Calculated properties

Experiment gives Mo (Im-3m) at ambient pressure a volume of 15.57 Å³/atom (diffraction). With spline MEAM (force field), we obtain for molybdenum (1.5 GPa) a volume of 16 Å3/atom.
Calculations on Pb3SnTi2O9 (P4/mmm) with r2SCAN yield a theoretical band gap of 2.1 eV.
With PBE, we obtain for Sc2AlP3 (Immm) a theoretical band gap of 0.0 eV.
With WC, we obtain for FePtCdPb (P4mm) a theoretical band gap of 0.0 eV.
With PBE, we obtain for CdZnW2O8 (P2) (-1.5% biaxial strain in the (100) plane) (remark: doubtful) a hole conductivity effective mass (directional harmonic mean) of 1.081 mₑ.
Calculations on SnGe2Se3 (P4/mmm) with PBEsol yield a formation energy per atom of -0.3 eV/atom.
When unstrained CsCu2Br3 (Cmcm) is measured, the optical gap is 3.89 eV (powder, photoluminescence excitation peak at room temperature). Calculations on CsCu2Br3 (Cmcm) (lattice fixed to that of CsCu2Cl3) with WC (remark: doubtful: it relaxed to a cell whose proportions differ from the given one's by over 8%) yield a theoretical band gap of 1.8 eV.
With EAM (force field), we obtain for NiFe9 (P-6m2) a volume of 12 Å3/atom.
Calculations on NaAgClBr (R3m) (+1.5% (0001) biaxial strain, out-of-plane dimension fixed) with PET-OMat-S (machine-learned potential) yield an energy relative to the unstrained structure of 2.070 meV/atom and a ⟨σ_∥⟩ (tension positive) of 0.868 GPa.
With PBE, we obtain for RbLi3O2 (P-3m1) (remark: without LO-TO splitting) a maximum zone-center phonon frequency (no LO-TO splitting) of 872 cm-1.
With PBEsol, we obtain for Hf3V2N5 (Immm) (lattice fixed to that of Hf3Zr2N5) an avg. NN distance r_NN of 2.219 Å and an average distance from the V site to its 6 nearest neighbors of 2.232 Å.
Calculations on Pb2SnS3 (P-3m1) with PBEsol yield a lowest Γ-point phonon frequency excluding acoustic modes (imaginary reported as negative) of 45.75 cm-1.
Calculations on NbWMo2 (Pm) (+1.5% biaxial strain in the (001) plane) with PBE yield an a of 5.402 Å, a lattice constant b of 4.594 Å, a unit-cell parameter c of 5.455 Å, a density ρ of 11.68 g cm⁻³, an avg. NN distance r_NN of 2.723 Å and a shortest Nb–neighbor distance in the first coordination shell of 2.717 Å.
Calculations on ErP2 (P6/mmm) with PBEsol yield a density ρ of 7.152 g cm⁻³, an avg. NN distance r_NN of 2.571 Å, an a of 4.089 Å, a unit-cell parameter c of 3.675 Å and an average distance from the Er site to its 12 nearest neighbors of 2.992 Å.
With PBE, we obtain for CdZnO2 (R-3m) a formation energy per atom of -1.1 eV/atom.
Calculations on Mg3ZnO4 (C2/m) (-2.4% isotropic strain within the (001) plane) with rigid-ion Morse (force field) yield an energy relative to the unstrained structure of 12.56 meV/atom and a ⟨σ_∥⟩ (tension positive) of -9.323 GPa.
Calculations on Zr2NTe (Pmm2) (+1.5% biaxial strain in the (100) plane) with r2SCAN yield an electronic DOS in a window of about ±0.2 eV centered on the Fermi energy of 0.553 states/eV per atom.
Calculations on BaTi2HfO6 (P4/mmm) with SevenNet-0 (machine-learned potential) yield a lowest Γ-point phonon frequency excluding acoustic modes (imaginary reported as negative) of -183.8 cm-1.
With PET-OMAD-S (machine-learned potential), we obtain for 6H-SiC (P63mc) (started as P63mc (form 2)) an energy per atom referenced to form 1 in space group P63mc of -0.86 meV/atom.
With PBE, we obtain for Cd3ZnS2Se2 (Pm) (+1.5% uniaxial strain parallel to [010]) an electron effective mass m* of 0.09 mₑ.
Calculations on SnSiO4 (P21) (+1% isotropic strain within the (001) plane) with PBEsol yield an energy relative to the unstrained structure of -0.027 meV/atom and a ⟨σ_∥⟩ (tension positive) of 0.236 GPa.
With PET-OMat-S (machine-learned potential), we obtain for TaNbRh6 (P4/mmm) a VRH shear modulus G of 142.2 GPa, an isotropic Young's modulus in the Voigt–Reuss–Hill (VRH) scheme of 357.6 GPa, a C11 of 379.7 GPa, a C12 of 179.8 GPa, a C13 of 179.8 GPa and a C33 of 378.6 GPa.
Calculations on CoZnO3 (R-3) with LDA yield a maximum spin magnetic moment on a single atom of 0.696 Bohr magnetons.
With revPBE, we obtain for IrCo2Si6 (Immm) (remark: doubtful: it includes the strain energy of another functional's geometry) a formation energy per atom of -0.4 eV/atom.
With PBE+U, we obtain for CaCrTaO5 (C2/c) a formation energy per atom of -3.0 eV/atom.
With r2SCAN, we obtain for Ta2NbN3 (Imm2) (-1.2% isotropic strain within the (001) plane) an electronic DOS in a window of about ±0.4 eV centered on the Fermi energy of 0.103 states/eV per atom, an energy relative to the unstrained structure of 7.000 meV/atom and a ⟨σ_∥⟩ (tension positive) of -8.054 GPa.
Calculations on Fe2HgCd (Fm-3m) with PBE (remark: not the ground state; without LO-TO splitting) yield a maximum zone-center phonon frequency (no LO-TO splitting) of 178 cm-1.
Calculations on NbWMo2Ge8 (Pmmm) with AM05 yield an electronic DOS in a window of about ±0.4 eV centered on the Fermi energy of 0.295 states/eV per atom.
With PET-MAD-S 1.6 (machine-learned potential), we obtain for NbWMoSi6 (Fmm2) (-2.4% isotropic strain within the (001) plane) an energy relative to the unstrained structure of 25.59 meV/atom and a ⟨σ_∥⟩ (tension positive) of -13.36 GPa.
Calculations on WMoSe2Te2 (P3m1) with PBE+D3(BJ) yield a volume of 22 Å3/atom.
Calculations on SbBiSe2Te (R3m) with r²SCAN+D3(BJ) yield a C13 of 19.08 GPa, a C33 of 35.87 GPa, a C44 of 18.87 GPa and a Poisson's ratio from the Hill-averaged bulk and shear moduli of 0.243.
Calculations on PbCdSe2 (Cm) with PBEsol (remark: doubtful) yield an electron effective mass m* of 0.66 mₑ.